Within PBE0@PBE, CdHgS2 in R3m, #160 is found to have a calculated band gap of 1.59 eV.
Within LDA, the GaAl(100) surface in Aem2, #39 (film 13.7 angstroms in thickness) is found to have a surface energy of 0.93 J/m².
Within PBEsol, the In2AlAs3(11-20) surface in P3m1, #156 (film 4.2 angstroms in thickness) is found to have an ionization potential of 5.29 eV.
Ti2HfCN2 in P-3m1, #164 was studied in LDA (remark: without LO-TO splitting), where its top optical phonon equals 641 cm⁻¹.
The (11-20) surface of Cd2SSe in R-3m (4.0 Å film) was studied in r2SCAN (remark: doubtful: it includes the strain energy of another functional's geometry), where its surface energy equals 0.45 J/m².
the VW2Si6(001) surface in Fmmm, #69 (film 13.6 angstroms in thickness) was studied in SevenNet-0 (machine-learned potential), where its surface energy equals 1.30 J/m².
columbium carbide (NbC) in P63/mmc, #194 was studied in PBE, where its volume equals 13.2 Å³ per atom. In the lab, NbC (Fm-3m) shows a volume of 11.16 Å³/atom (diffraction).
Within r²SCAN+rVV10, the TiNiCuZn(110) surface in P4mm, #99 (film 4.3 angstroms in thickness) is found to have a work function of 4.38 eV.
the perovskite barium zirconium trisulfide(001) surface (film 13.9 angstroms in thickness) was studied in PBEsol, where its electron affinity equals 4.79 eV.
Within r2SCAN, PbSnSTe in R3m is found to have a lattice constant a of 4.363 Å and a lattice constant c of 21.65 Å.
Within LDA, Pt4O4Se3S in P3m1, #156 (remark: doubtful: it includes the strain energy of another functional's geometry) is found to have an energy of mixing from PtOSe and PtOS in the P3m1 structure of -0.185 meV/atom.
Within MACE-MPA-0 (machine-learned potential), GaAlGeO5 in Pc, #7 is found to have a bulk modulus of 116 GPa.